Within AM05, Ti6ZnAs2 in P-62m is found to have a formation energy from the elements of -0.64 eV/atom.
Within SCAN, Hf2MoIn in P4/mmm (under 4 GPa pressure) is found to have an atomic volume of 19.0 Å3/atom.
Within r²SCAN-L, InAlAsP in Pmmn (remark: doubtful: the cells may differ in a second way, such as a distortion that only some of them made, so their differences needn't come from the stated change) is found to have a density of electronic states g(E) within roughly 0.2 eV on either side of the Fermi level of 0.473 states/eV per atom.
Nb4V3Mo2 in P-3m1 was studied in PET-OMAD-S (machine-learned potential), where its modulus of rigidity (Hill average) equals 36.97 GPa, its polycrystalline Young's modulus (Hill) equals 103.6 GPa, its C11 equals 218.7 GPa, its C12 equals 147.7 GPa, its C13 equals 154.0 GPa and its C33 equals 214.8 GPa.
Within GGA-PBEsol, Sc3PdC in I4/mcm is found to have a density of electronic states g(E) within roughly 0.2 eV on either side of the Fermi level of 1.012 states/eV per atom.
NiIn in P6/mmm (at the lattice parameters of CuIn) was studied in HSEsol (remark: without LO-TO splitting), where its highest phonon wavenumber at q = 0 (without LO–TO splitting) equals 216 1/cm.
K2Na2HfTe4 in C222 was studied in HSE06, where its atomic volume equals 43.2 Å3/atom.
LuAlO3 in Pmc21 was studied in r²SCAN, where its atomic volume equals 10.7 Å3/atom.
Within GGA-PBEsol, half-Heusler HfRhSb in F-43m is found to have an ε(0) of 21.8.
CsCl-type potassium hydride in Pm-3m (-1.2% (001) biaxial strain) was studied in PET-OMat-S+D3(BJ) (machine-learned potential), where its energy difference ΔE with respect to the unstrained lattice equals 0.948 meV/atom and its mean in-plane stress (negative in compression) equals -0.710 GPa.
Zn3TaVO8 in Cmc2_1 was studied in AM05 (remark: doubtful), where its electron effective mass equals 4.23 mₑ.
Ti3Ni3GeSi2 in P-62m was studied in PBEsol+DMFT, where its highest long-lived on-site d-electron moment in the paramagnetic (PM) phase equals 0.116 μB, its largest instantaneous d-shell moment m_inst equals 1.625 μB and its quasiparticle mass renormalization equals 1.239.
Within HSE06, BaPbBO3Br in P3 (+2.4% biaxial (0001) strain at constant perpendicular cell length) is found to have a theoretical band gap of 5.17 eV.
Measurements on AgAlS2 (I-42d) find a volume of 20.80 Å³/atom (diffraction). Within mBEEF, chalcopyrite AgAlS2 in I-42d is found to have an atomic volume of 21.4 Å3/atom.
Within AFQMC, TlAsF4 in C2 is found to have a cohesive energy E_c of 3.567 eV/atom.
Sn5Ge2Pb3 in Imm2 was studied in r²SCAN, where its formation energy from the elements equals 0.12 eV/atom.
Within r²SCAN, YScIn2N4 in R-3m (remark: without LO-TO splitting) is found to have a highest phonon wavenumber at q = 0 (without LO–TO splitting) of 596 1/cm.
Ga2Al3N5 in I4/mmm (under 6 GPa pressure) was studied in r²SCAN, where its unit-cell parameter a equals 2.889 angstrom, its length of lattice vector c equals 20.45 angstrom, its D_calc equals 5.650 g/cm³, its ⟨d_NN⟩ equals 2.021 angstrom, its smallest first-neighbour distance of nitrogen equals 1.988 angstrom and its largest N–ligand distance in the first coordination shell equals 2.066 angstrom.
Within r²SCAN, Li2MgSnSe2Te2 in C2 is found to have an ε(0) of 8.1.
Within r²SCAN+rVV10, Sc2AgGa in P4/mmm (remark: doubtful: it includes the strain energy of another functional's geometry) is found to have a formation energy from the elements of -0.50 eV/atom.
Within GGA-PBEsol, PtPd6Cu in Fm-3m is found to have a ν_VRH of 0.364, a polycrystalline P-wave velocity of 4.761 km s⁻¹, a transverse wave speed c_T in a polycrystalline solid of 2.203 km s⁻¹ and a Debye temperature from elastic wave velocities of 304.7 K.
Ti2CoAl8 in P4/mmm was studied in LDA, where its atomic volume equals 14.8 Å3/atom.
Within HSE06, Hf4Nb3 in I4/mmm is found to have a minimum optical phonon frequency ω_min at the Γ point (imaginary modes negative) of 30.34 1/cm.
Within GGA-PBEsol, Ba2Nb2O7 in C2/m is found to have a minimum optical phonon frequency ω_min at the Γ point (imaginary modes negative) of 58.37 1/cm, a one-third of the trace of the high-frequency dielectric tensor of 3.350 and a long-wavelength refractive index n_∞ averaged over polarisation directions of 1.830.